Calculated properties

Sn$_{2}$Ge$_{4}$SeTe$_{5}$ (P1), neutral vacant tin site (next to 1 Se and 5 Te), periodic cell with 24 atoms; DFT (PBEsol); theoretical largest energy gap near the Fermi level: 0.317 eV; theoretical gap between the highest occupied and lowest unoccupied levels: 0.000 eV
In$_{3}$Sc$_{2}$YN$_{6}$ (Pmm2), cadmium substituting for indium (site 1 of 3), 1 in every 6 substituted; HSE06 hybrid DFT; theoretical largest energy gap near the Fermi level: 2.034 eV; theoretical gap between the highest occupied and lowest unoccupied levels: 0.000 eV
Ga$_{6}$PAs$_{5}$ (P31m), tin substituting for arsenic (site 2 of 2), 1 in every 15 substituted; DFT (PBEsol); theoretical largest energy gap near the Fermi level: 0.372 eV; theoretical gap between the highest occupied and lowest unoccupied levels: 0.000 eV
SnPtS4 (P3m1); PBE0@PBE; theoretical largest energy gap near the Fermi level: 2.056 eV; theoretical gap between the highest occupied and lowest unoccupied levels: 2.056 eV
Ga$_{2}$B$_{2}$P$_{3}$Sb (P1), tellurium substituting for phosphorus (site 2 of 6), 1 in every 12 substituted; DFT (PBEsol); theoretical largest energy gap near the Fermi level: 0.368 eV; theoretical gap between the highest occupied and lowest unoccupied levels: 0.000 eV
Cd$_{7}$S$_{4}$Se$_{3}$ (R3m), neutral vacant sulfur site (site 3 of 4), periodic cell with 42 atoms; HSE06 hybrid DFT; theoretical largest energy gap near the Fermi level: 1.762 eV; theoretical gap between the highest occupied and lowest unoccupied levels: 1.762 eV
TiSiC$_{2}$ (R3m); HSE06 hybrid DFT; theoretical largest energy gap near the Fermi level: 1.714 eV; theoretical gap between the highest occupied and lowest unoccupied levels: 1.714 eV
Y$_{2}$CN$_{2}$O$_{2}$ (P$\bar{3}$m1), arsenic substituting for nitrogen, 1 in every 18 substituted; B3LYP; theoretical largest energy gap near the Fermi level: 4.911 eV; theoretical gap between the highest occupied and lowest unoccupied levels: 4.911 eV
SrBaS$_{2}$O$_{8}$ (P$\bar{3}$m1), lanthanum substituting for strontium, 25% La doping; RS-DDH; theoretical largest energy gap near the Fermi level: 6.182 eV; theoretical gap between the highest occupied and lowest unoccupied levels: 2.371 eV; total spin magnetic moment of the cell: 1 Bohr magnetons; maximum atom-resolved spin moment: 0.335 Bohr magnetons
SnSi$_{3}$O$_{8}$ (C2), neutral vacant oxygen site (site 3 of 4), periodic cell with 24 atoms; HSE06@PBE; theoretical largest energy gap near the Fermi level: 5.428 eV; theoretical gap between the highest occupied and lowest unoccupied levels: 5.428 eV
ZnRb$_{3}$H$_{5}$ (I4/mcm), antimony substituting for zinc, 1 in every 4 substituted; AM05; theoretical largest energy gap near the Fermi level: 1.071 eV; theoretical gap between the highest occupied and lowest unoccupied levels: 0.450 eV
CaLaAgSe3 (Cmcm), neutral Ag-on-La antisite, 36-atom cell; DD-RSH-CAM (remark: doubtful: the cell's symmetry or starting geometry may have kept it from a lower structure); theoretical largest energy gap near the Fermi level: 1.270 eV; theoretical gap between the highest occupied and lowest unoccupied levels: 1.008 eV
BiMgRb (P4/nmm), antimony substituting for bismuth, 1 in every 8 substituted; GW (G₀W₀@r2SCAN); theoretical largest energy gap near the Fermi level: 0.980 eV; theoretical gap between the highest occupied and lowest unoccupied levels: 0.980 eV
BaZrO3 (I4/mcm); HSE06 hybrid DFT; theoretical largest energy gap near the Fermi level: 4.701 eV; theoretical gap between the highest occupied and lowest unoccupied levels: 4.701 eV; vs experiment: BaZrO3 (cubic perovskite, Pm-3m): band gap = 4.74 eV (UV-visible transmittance)
Y2Sc3In2N7 (R3m), Zr substituting for Sc (site 3 of 3), 1 in 9; HSE06 hybrid DFT; theoretical largest energy gap near the Fermi level: 1.395 eV; theoretical gap between the highest occupied and lowest unoccupied levels: 0.000 eV
BiTl$_{2}$AsTe$_{4}$ (P2/m), neutral vacant thallium site (site 1 of 2), periodic cell with 32 atoms; HSE06 hybrid DFT; theoretical largest energy gap near the Fermi level: 0.635 eV; theoretical gap between the highest occupied and lowest unoccupied levels: 0.000 eV